DFT results

We ran DFT-r2SCAN on Hf3ZrC2Si2 [Pm] and found that its cell volume per atom is 14 A^3/atom.

When InGaSe2 [Cm] is calculated with PBE+D3(BJ), the cell volume per atom is 27 A^3/atom.

When InAlS3 [R32] is calculated with DFT-PBEsol, the cell volume per atom is 19 A^3/atom.

When YLuZn17 [R3m] is calculated with DFT-PBEsol, the cell volume per atom is 15 A^3/atom.

We ran DFT-PBE on AlIn3N2As2 [P3m1] and found that its cell volume per atom is 21 A^3/atom.

We ran DFT-PBEsol on InGaAsBi [R3m] and found that its cell volume per atom is 30 A^3/atom.

In the lab, NiSi (Pnma) shows a volume of 12.09 Å³/atom (diffraction). We ran MACE-MPA-0 (machine-learned potential) on orthorhombic nickel monosilicide [Pnma] and found that its cell volume per atom is 12 A^3/atom.

We ran EAM (force field) on Pt2AgCu3 [Amm2] and found that its cell volume per atom is 13 A^3/atom.